Calculated properties

cubic NbRuRhGa (F-43m, no. 216) by PBEsol+DMFT => largest long-lived d-shell local moment in the paramagnetic state 0.168 μ_B, highest instantaneous on-site magnetic moment of the d electrons 1.663 μ_B, quasiparticle mass renormalization 1.179
orthorhombic tridymite (SiO<sub>2</sub>) (C222<sub>1</sub>, no. 20) by r2SCAN (remark: without LO-TO splitting) => top zone-centre optical mode 1259 cm⁻¹; vs experiment: SiO2 (rutile (stishovite), P42/mnm): highest zone-centre phonon 967 cm⁻¹ (Raman scattering)
delafossite AgInO2 (R-3m), -2.4% uniaxial strain along [1-100] by LDA => softest optical mode frequency at q = 0 (negative if unstable) 76.84 cm⁻¹
K2CaMgF6 (Fm-3m) by PBEsol (remark: without LO-TO splitting) => top zone-centre optical mode 497 cm⁻¹
rhombohedral Pb<sub>4</sub>CdTe<sub>5</sub> (R-3m, no. 166) by r2SCAN (remark: without LO-TO splitting) => top zone-centre optical mode 120 cm⁻¹
rhombohedral Cd<sub>3</sub>Hg<sub>2</sub>Zn<sub>2</sub>Te<sub>7</sub> (R3m, no. 160) by r2SCAN => formation energy per atom -0.44 eV atom⁻¹
rhombohedral ScGaN<sub>2</sub> (R-3m, no. 166), uniaxial [0001] strain of +2% by r2SCAN => mean κ<sub>lat</sub> (T = 300 K) 9.565 W/(m K), in-plane (⊥ c) lattice thermal conductivity at 300 K 10.30 W/(m K), lattice thermal conductivity in the c direction at 300 K 8.099 W/(m K), mean phonon thermal conductivity κ<sub>ph</sub> at 300 K, excluding phonon-isotope scattering 9.606 W/(m K)
tetragonal CoNiZn<sub>2</sub> (P4/mmm, no. 123) by HSE06 => atomic volume 11.6 Å3/atom
tetragonal SrMnGe (P4/nmm, no. 129) by WC => DOS near E<sub>F</sub> (about ±0.2 eV) 0.675 states/eV per atom, spin polarization near the Fermi level -28.89 %, max. atomic spin moment m<sub>s</sub> 2.211 μ_B; vs experiment: ordered moment 3.29 μB (for Mn, at a low temperature, by neutron diffraction)
cubic MnAl (Pm-3m, no. 221), +2% biaxial strain parallel to (111) by LDA => net magnetic moment μ 0.91 μB/atom
monoclinic Cs<sub>3</sub>KLi<sub>2</sub>P<sub>2</sub> (Pm, no. 6), [001]–[010] shear strain: +1.12% by DD-RSH-CAM => calculated electronic band gap 2.00 eV
rhombohedral Al<sub>3</sub>B<sub>2</sub>P<sub>3</sub>As<sub>2</sub> (R3m, no. 160), +0.75% biaxial strain parallel to (0001) by HSE06 => softest optical mode frequency at q = 0 (negative if unstable) 70.33 cm⁻¹
trigonal W<sub>3</sub>MoS<sub>5</sub>Se<sub>3</sub> (P3m1, no. 156), uniaxial [11-20] strain of -0.8% by GFN1-xTB (tight binding) (remark: doubtful: it relaxed to a cell whose proportions differ from the given one's by over 8%; without LO-TO splitting) => top zone-centre optical mode 425 cm⁻¹
orthorhombic Pb<sub>2</sub>SeTe (Pmm2, no. 25), uniaxial [010] strain of +1.6% by LDA => atomic volume 30.4 Å3/atom
tetragonal ScAlIr<sub>2</sub> (P4/mmm, no. 123) by PET-OMAD-S (machine-learned potential) => atomic volume 14.7 Å3/atom
monoclinic RbAgZnS<sub>2</sub> (C2/c, no. 15) by r2SCAN => formation energy per atom -0.87 eV atom⁻¹